Computed values

When the (110) surface plane of RuRhAgAl [F-43m, No. 216] (film thickness 4.4 Å) is calculated with GGA-PBE, the mean distance to the nearest neighbour is 2.594 Å, the distance between the film's outermost nuclei is 3.293 Å and the shortest distance between two atoms is 2.523 Å. When the (110) surface plane of ZB InP (film thickness 6.3 Å) is calculated with HSE06@PBE, the ionization potential is 5.62 eV. Experimentally, the (110) surface of InP (F-43m) has an ionisation energy of 5.85 eV ((110) face, photoemission). We ran GGA-PBEsol on the (010) surface plane of β-LiAsSe2 (film thickness 8.1 Å) and found that its mean distance to the nearest neighbour is 2.436 Å, its distance between the film's outermost nuclei is 5.539 Å and its shortest distance between two atoms is 2.321 Å. When Ga at the Al position in layered hexagonal AlN (1 of 16 replaced) is calculated with GGA-PBE (remark: doubtful: it includes the strain energy of another functional's geometry), the substitution energy is 2.37 eV.